With vdW-DF2, we obtain for LuIr2 (Fd-3m) a lattice constant a of 7.706 Å. As measured, it has a = 7.453 Å (diffraction). Calculations on CsInTe2 (C2/c) with BLYP yield a volume of 49.9 Å³/atom. As measured, it has a volume of 42.56 Å³/atom (293 K, diffraction). Calculations on BaCuTeF (P4/nmm) (single point on the r2SCAN geometry) with LC-ωPBE yield a calculated least direct gap of 6.23 eV. In experiments on it, the band gap is 2.3 eV (P4/nmm, 298 K, bulk). Calculations on rutile-type osmium(IV) oxide with revPBE+D3 yield a lattice constant a of 4.487 Å and a lattice constant c of 3.200 Å. When it is measured, a = 4.51, c = 3.19 Å (tetragonal).